First-principles data

compound & symmetry & system & functional & remark & result \\
\hline
crystal of SnSe with potassium doping of 10^19 per cm³, thermally annealed at 275 °C following 400 °C growth at anion share 1 under hydrogen at 10^−2.5 bar & - & - & our DFT code (r2SCAN) & - & log₁₀(p/cm⁻³) 19.76; compensating charge density (log10 of the value in cm⁻³) 12.87; solid solubility as log10(atoms/cm³) 18.17; dopant chemical potential relative to saturation 0.114 eV \\
AcIrSi & I4$_1$md & - & r2SCAN meta-GGA & - & volume 23.2 Å³/atom \\
Rb$_{10}$Cd$_2$O$_7$ & P$\bar{1}$ & point defect O$_{i}$ & r2SCAN meta-GGA & - & interstitial oxygen binding energy 1.24 eV; volume occupied by a single inserted O atom 2.6 Å^3; net spin moment change of the simulation cell after inserting one oxygen atom 0.00 μ_B \\
GaAs with 32% AlAs, doped with 10^17.4 cm⁻³ Be, grown at 700 °C with anion share 0.5 & - & - & HSE (33% exact exchange) defect energies in mass action & in holes, at the solubility limit & base-10 logarithm of the doping limit per cm³ 19.26 \\
YbHCl & P4/nmm & - & the Hubbard-I limit (on PBEsol, with multiplets scaled to measurement) & - & valency of the f-element ion within the Hubbard-I approximation 2 \\
Y3Si5 on Si, doped to 3 × 10²⁰ cm⁻³ & - & - & our DFT code (r2SCAN) & - & electron SBH 0.0840 eV; E$_F$ depth into the slab bands 0.00 eV; log₁₀(n-type contact resistivity ρ$_c$) -9.34 Ω cm²; decimal logarithm of the specific contact resistivity ρ$_c$ on the p-doped semiconductor -8.22 Ω cm² \\
⅓ H + ⅓ P + ⅓ SH on Si(111) at −1% strain & - & - & GGA-PBEsol & - & reaction energy for surface grafting -0.188 eV per site \\
gallium-doped germanium with a dopant concentration of 10^20.45 cm⁻³, grown at 600 °C under a hydrogen partial pressure of 10^−4 bar and subsequently annealed at 600 °C & - & - & our DFT code (r2SCAN) & - & log₁₀(p/cm⁻³) 20.45; acceptor ionization energy 0.00847 eV \\
B4O5S & P-1 & - & r2SCAN+rVV10 & - & E$_{form}$ -2.19 eV atom⁻¹ \\
L12 Pt3Pb & Pm-3m & (111) surface & GGA-PBE & - & surface formation energy 0.90 J/m2 \\
YNi$_4$Cu & P6/mmm & (10$\bar{1}$0) face & PET-MAD & - & MLIP molecular adsorption energy of N$_2$ (MLIP-relaxed structures) -1.68 eV \\
Li$_2$PbZnO$_4$ & Pmn2$_1$ & - & HSE06 hybrid DFT & - & calculated E$_g$ 2.36 eV \\
FeHf2Te2 & R3m & - & r2SCAN+rVV10 & - & net spin moment 0.12 μB per atom \\
AcOBr & P4/nmm & (001) face & r2SCAN+D4 & - & IP 7.18 eV \\
WC electrode on a bilayer dielectric of 2.6-nm-thick HfO$_2$ and 0.7-nm-thick SiO$_2$ with 2 rhenium atom(s) in the contact plane & - & - & PBEsol interface line-up with HSE06 oxide band edges & - & effective metal work function 4.48 eV \\
Be- and N-doped BP (N_Be = 10^19 cm⁻³, N_N = 10^18.5 cm⁻³, T$_{growth}$ = 975 °C, anion share = 0.5) & - & - & VASP (PBEsol) & - & log₁₀(p/cm⁻³) 18.82; acceptor ionization energy 0.0710 eV; solid solubility as log10(atoms/cm³) 15.38; dopant chemical potential relative to saturation 1.39 eV \\